First-principles data

formula; space group; system; method; remark; result; measured
manganese nickel tungsten oxide (Mn2Ni2W2O9); P-3c1, trigonal; -; DFT (r2SCAN); -; total magnetic moment per atom 0.80 μB/atom; -
cubic CsCdCl3; Pm-3m; -; GW (G₀W₀@PBE); -; calculated electronic band gap 3.36 eV; CsCdCl3 (P63/mmc): optical gap 4.75 eV (optical absorption)
cadmium mercury zinc telluride (CdHgZnTe3); Imm2, orthorhombic; (001) biaxial strain, ε_∥ = +3%, ε_⊥ = 0; GLLB-SC; -; conduction-band effective mass 0.03 m₀; -
Al2 As4 Ga3 Sb1; R3m, rhombohedral; (0001) plane strained biaxially by +1.6%; PET-MAD-S 1.6 (machine-learned potential); -; cell volume per atom 24.7 Å^3/atom; -
cadmium zinc oxide (CdZnO2); P3m1, trigonal; (0001) plane strained biaxially by +2%; MACE-MPA-0+D3(BJ) (machine-learned potential); -; "total energy per atom referenced to zero strain 4.944 meV per atom; average in-plane stress (tensile positive) 2.723 GPa"; -
cubic perovskite CaTiO3; -; -; DFT (PBE); without LO-TO splitting; highest optical phonon frequency at Γ 559 cm-1; -
As1 Ga4 In2 P5; Cm, monoclinic; -1.2% axial strain in the [100] direction; DFT (PBEsol); -; "lattice parameter a 20.37 angstrom; unit-cell parameter b 3.968 angstrom; lattice parameter c 6.546 angstrom; mass density 4.635 g/cm3; mean nearest-neighbor separation 2.391 angstrom; shortest Ga nearest-neighbour distance 2.311 angstrom"; -
3R-ScCuO2; -; +1.5% shear, axes [11-20] and [1-100]; CHGNet 0.3.0 (machine-learned potential); -; "total energy per atom referenced to zero strain 0.377 meV per atom; shear stress τ 0.610 GPa"; -
nitratine (NaNO3); -; -; HSE06@PBE; -; calculated electronic band gap 5.20 eV; -
gallium aluminum oxide (GaAlO3); R32, rhombohedral; R32 ordered phase, 71% dissimilar pairs; HSE06@PBE; -; calculated electronic band gap 5.79 eV; GaAlO3 (alloy, R-3c): band gap 6.45 eV (film, XPS energy-loss onset)
Ta2TiMoS8; Pmm2; -; r2SCAN+D3(BJ); -; near-Fermi-level density of states (DOS, window half-width ≈ 0.4 eV) 0.561 states/eV per atom; -
Hf2RuNi; P4/mmm; +1% biaxial strain in the (001) plane; PET-OMAD-S (machine-learned potential); -; "total energy per atom referenced to zero strain 2.503 meV per atom; average in-plane stress (tensile positive) 2.417 GPa"; -
TaNbW2Mo2; Amm2; -0.8% biaxial strain in the (100) plane; MACE-MPA-0 (machine-learned potential); -; cell volume per atom 16.4 Å^3/atom; -
tantalum sulfide (TaS2); -; 2D sheet; BLYP; -; near-Fermi-level density of states (DOS, window half-width ≈ 0.2 eV) 0.623 states/eV per atom; -
magnesium cadmium tin oxide (Mg4CdSnO6); P-3m1, trigonal; keeping the Mg4CdZnO6 lattice; DFT (PBEsol); -; "mean nearest-neighbor separation 2.108 angstrom; mean bond length between the Sn site and its 6 nearest neighbours 2.429 angstrom"; -
Na2Hg intermetallic; I4/mcm, tetragonal; -; DFT (r2SCAN); -; near-Fermi-level density of states (DOS, window half-width ≈ 0.2 eV) 0.412 states/eV per atom; -